First-principles data

According to PET-OMat-S (machine-learned potential), a neutral Al vacancy (6-fold site) in delta-Al3Ni2 (space group P-3m1) (30-atom cell, Ni-rich) has a ΔEf of 1.79 eV.

According to GGA-PBEsol, a neutral Ir-on-Cu antisite in Mo3IrCuAl3 (space group P3m1) (32-atom cell) has an average outward displacement of the defect's nearest neighbors of -0.004 Å and a maximum change in position of a host atom of 0.112 Å.

At the optB88-vdW level, TiSSe (space group P3m1, trigonal) (remark: doubtful: it includes the strain energy of another functional's geometry) shows an E_f of -1.34 eV atom⁻¹.

At the GGA-PBEsol level, the (010) surface of FeB4 (space group Pnnm) (5.3 Å film) (remark: doubtful) shows a nearest-neighbor distance averaged over all atoms of 1.730 Å, a distance between the top and bottom atomic planes of the slab of 4.645 Å and a shortest nearest-neighbor distance of 1.620 Å.

According to MACE-MPA-0+D3(BJ) (machine-learned potential), InAlO3 (space group R3c, rhombohedral) has an incompressibility of 173 GPa.

According to PBE0@PBE, a (11-20) slab of LaYO3 (space group P3m1, trigonal) (7.6 Å film) has an electron affinity of 0.76 eV.

At the GGA-PBEsol level, the (100) surface of CaGaN (space group P4/nmm) (8.8 Å film) shows an E_vac − EF of 3.20 eV.

At the r²SCAN level, a nanosheet of MoSeTe (space group P-3m1, trigonal) (1 layer) shows a theoretical band gap of 1.37 eV.

According to GGA-PBE, Hf5Al2C3 (space group R-3m, rhombohedral) has an a of 3.284 Å and a lattice constant c of 51.10 Å.

According to PBE0@PBE, a (11-20) slab of ordered Cd0.5Zn0.5Te (space group R3m, rhombohedral) (8.9 Å film) has an ionization potential (IP) of 6.09 eV.

At the WC level, a (10-11) slab of epsilon-In2S3 (8.2 Å film) shows an electron affinity of 5.35 eV.

According to GGA-PBEsol, a (0 1 0) slab of Pb5SnSe6 (space group C2/m, monoclinic) (19.3 Å film) has an E_vac − EF of 4.18 eV.

According to DFT-LDA, a nanosheet of TlGaSeTe (space group R3m, rhombohedral) (2 layers) (remark: doubtful) has an E_vac − EF of 4.74 eV.

Experiment gives PtSe2 (1T trilayer, P-3m1) a band gap of 0.0 eV (few layers, film, 3 layers, 20 K, scanning tunneling spectroscopy). At the DFT-LDA level, a nanosheet of 1T-PtSe2 (2 layers) shows a theoretical band gap of 0.16 eV.

At the r²SCAN level, the point defect N_i^× in epsilon-Ti2N (24-atom cell, Ti-rich) shows a ΔEf of 2.69 eV.

According to DFT-LDA, a sheet of In2TeSe (space group R3m) (2 layers) has a theoretical minimum direct band gap of 0.727 eV.